We ran HSE on Zn3SeS2 [Cc] and found that its computed least direct gap is 2.99 eV and its computed band gap with spin-orbit coupling is 2.92 eV.

We ran r²SCAN on Sn2CaBa3O6(0001) surface [P-3m1] and found that its surface energy is 0.55 J/m2.

We ran r²SCAN+rVV10 on ZrSrO3 [Cmcm] and found that its computed band gap is 4.10 eV.

When Hg2AgCs2Br8(001) surface [C2/m] is calculated with r²SCAN+rVV10, the adsorption energy of CO by the try's functional is -0.262 eV and the length of the adsorbed CO's bond is 1.124 Å.

We ran r²SCAN on MnHfGe [P-62m] and found that its largest atomic moment is 3.35 μB, its magnetisation is 0.66 T, its size of the spin polarisation at Fermi level is 3 % and its lead of parallel spins over the best other order is 84 meV per magnetic atom.

When Mn2Ni6PbTe3O18 [P63/m] is calculated with r²SCAN+U, the magnetic moment is 0.00 μB/atom.

We ran r²SCAN on Ga3LaCaOS6(111) surface [P21] and found that its surface energy is 0.68 J/m2.

We ran r²SCAN on the (001) surface of Ba2Sn [Pnma] and found that its adsorption energy of whole H2O in r2SCAN is -0.90 eV.

We ran r²SCAN on Ga8Cu4Pr [I4/mmm] and found that its bulk modulus is 97 GPa.

We ran r²SCAN+rVV10 on TbRuCu [Imma] and found that its shear modulus is 49 GPa and its Young's modulus is 133 GPa.

We ran r²SCAN+D4 on SbSe [Cmce] and found that its shear modulus is 16 GPa and its Young's modulus is 41 GPa.

We ran GGA-PBEsol on Zr8ZnN4 [I4/m] and found that its shear modulus is 64 GPa and its Young's modulus is 168 GPa.

We ran the filling of voids (a learned potential's choice of filling) on spinel Ti2LiO4 [Fd-3m] (element: H) and found that its H atoms taken up per formula unit is 6.

When CeB2C2 [P4/mbm] is calculated with GGA-PBEsol, the mean surface energy of the equilibrium shape is 1.74 J/m², the share of the equilibrium shape on its main form of face is 58 %, the flatness of the equilibrium shape is 1.28, the elongation of the equilibrium shape is 1 and the formation energy of a 5 nm particle is -0.287 eV per atom.

When SrNb2O6 [Pnma] is calculated with r²SCAN, the computed band gap is 3.43 eV. In experiments on SrNb2O6 (P21/c), the band gap is 4.18 eV (powder, UV-vis diffuse reflectance absorption edge).

We ran r²SCAN+rVV10 on the (011) surface of CaIrO3-type Al2O3 [Cmcm] (remark: about 1.9 eV less on a face of like energy; a learned potential puts a cut that couldn't be used 0.32 J/m² lower; the crystal distorts in a learned potential) and found that its semilocal electron affinity is 3.01 eV and its semilocal ionisation energy is 8.60 eV. Experiment gives Al2O3 (phase not stated) an electron affinity of 1.92 eV.

We ran r²SCAN on Ni4Tb3As4 [Immm] and found that its adsorption energy of C by r2SCAN is 2.655 eV and its adsorption energy of C less that of CH3 by r2SCAN is 2.40 eV.

When weberite-type Na2Te2O7 (face: (0 1 0)) is calculated with r²SCAN, the surface energy of the lowest termination of (010) is 0.76 J/m².

We ran r²SCAN on Ti3Ta2C4 [C2/m] and found that its magnetic moment is 0.00 μB/atom.

When Zr4MgN [C2/c] is calculated with r²SCAN, the density is 5.59 g/cm³, the energy above competing phases is 47 meV/atom, the cohesive energy is 5.52 eV/atom and the states at Fermi level is 0.51 per eV per atom.

We ran r²SCAN+rVV10 on Bi4B6O15 [C2/c] and found that its formation energy is -2.18 eV/atom.

When alpha-MoTe2(0001) surface is calculated with r²SCAN+rVV10, the ionization potential is 5.05 eV. Measurements on it find an ionisation energy of 4.9 eV ((0001) face, photoemission).

When Pt5Ra [P6/mmm] is calculated with r²SCAN, the shear modulus is 62 GPa and the Young's modulus is 164 GPa.

When BiAcTe [I4/mmm] is calculated with r²SCAN+rVV10, the volume is 35.2 Å³/atom.

We ran r²SCAN+rVV10 on GaNdSi2O7 [P21/c] and found that its density is 5.06 g/cm³ and its energy above competing phases is -4 meV/atom.

When vasilite (Pd16S7) is calculated with r²SCAN, the bulk modulus is 144 GPa.

When patronite VS4(10-1) surface is calculated with the study of adsorption in HSE06 (starting from r²SCAN+rVV10's structures), the adsorption energy of CO by HSE06 is -0.03 eV.

We ran r²SCAN+rVV10 on Pt3Ta [Pmmn] and found that its bulk modulus is 295 GPa.

When Sn6Mn6Ti [P6/mmm] is calculated with r²SCAN, the volume is 18.6 Å³/atom.

We ran r²SCAN on WLu6O12 [R-3] and found that its bulk modulus is 165 GPa.

When scheelite VLuO4 is calculated with HSE, the computed least direct gap is 4.19 eV. As measured, VLuO4 (I41/amd) has a band gap of 3.76 eV (optical absorption).

We ran r²SCAN on PtDy2Si3 [Fmmm] (remark: 92% if the elements aren't told apart) and found that its share of the equilibrium shape on its main form of face is 71 %.